Calculated properties

NbWSi (space group Pnma) / r2SCAN+SOC / V/N 15.5 Å³/atom
SrPtP (space group P63/mmc) / PBEsol+SOC / V/N 21.5 Å³/atom
BaInGe (space group Pnma) / GAM / V/N 32.4 Å³/atom
wurtzite indium nitride / PET-OMAD-S (machine-learned potential) / V/N 15.5 Å³/atom; vs experiment: volume 15.39 Å³/atom (diffraction)